Crystal	Space group	Functional	Result	observed
B1 strontium monotelluride	-	DD-RSH-CAM with spin-orbit coupling	theoretical electronic band gap 2.61 eV	smallest direct gap 3.6 eV (optical spectroscopy)
Rb9Mn2Se4Br5	I4/mmm	r2SCAN+rVV10	density 3.53 g/cm³; E$_{compound}$ − E$_{competing}$ phases 50 meV per atom; cohesion energy 3.21 eV/atom	-
K$_2$CrO$_3$	Cmcm, No. 63	DFT-r2SCAN	degree of spin polarisation of a current flowing in the best direction 0.0 %; maximum altermagnetic spin splitting 0.00 eV; avg. altermagnetic splitting ΔE$_{avg}$ 0.000 eV	-
Fe$_3$Rh	P4/mmm, No. 123	DFT-r2SCAN	net magnetic moment μ 2.41 μB/atom	Fe0.75Rh0.25 (alloy): saturation moment per atom 2.39 μB (0 K)
Co2TiTa2Te4	P-3m1	r2SCAN+rVV10	volume 24.0 Å3/atom	-
Be$_2$FeO$_3$	Cm, No. 8	DFT-HSE06	theoretical smallest valence-to-conduction band separation at the same k-point 3.63 eV	-
NaPdCrF$_6$	R3, No. 146	r2SCAN+U	volume 13.6 Å3/atom	-
CaMnCo3B4	P-1	DFT-r2SCAN	shear modulus 126 GPa; E 309 GPa	-
caesium hexachloroniobate(V)	C2/c, No. 15	DFT-PBE	volume 33.5 Å3/atom	-
Li$_3$CrV$_2$O$_6$	C2/m, No. 12	r2SCAN+U	K$_0$ 132 GPa	-
CaAl2C2	P-3m1	DFT-HSE06	theoretical smallest valence-to-conduction band separation at the same k-point 2.77 eV; density 3.04 g/cm³; E$_{compound}$ − E$_{competing}$ phases -77 meV per atom	-
NaBiCd$_2$F$_8$	I4/mmm, No. 139	DFT-HSE06	theoretical electronic band gap 5.62 eV	-